Computed values

We ran HSE06 hybrid DFT on MgNbMoO6 (P4_2nm) and found that its calculated smallest valence-to-conduction band separation at the same k-point is 1.91 eV.
We ran HSE06 hybrid DFT on Cs3AcU2Se6 (C2/m) and found that its calculated smallest valence-to-conduction band separation at the same k-point is 1.09 eV.
When BaTiS3 (Cmc2_1) is calculated with HSE06 hybrid DFT, the calculated smallest valence-to-conduction band separation at the same k-point is 0.73 eV, the calculated band-gap energy (incl. SOC) is 0.73 eV and the calculated direct band gap with SOC is 0.73 eV. In experiments on BaTiS3 (hexagonal room-temperature phase, P63cm), the band gap is 0.3 eV (300 K, scanning tunnelling spectroscopy). In experiments on BaTiS3 (quasi-1D hexagonal, P63cm), the band gap is 0.35 eV (polarised infrared transmission).
We ran r2SCAN meta-GGA on Cs3Ir2O6 (R-3) and found that its calculated smallest valence-to-conduction band separation at the same k-point is 0.44 eV and its calculated band-gap energy (incl. SOC) is 0.00 eV.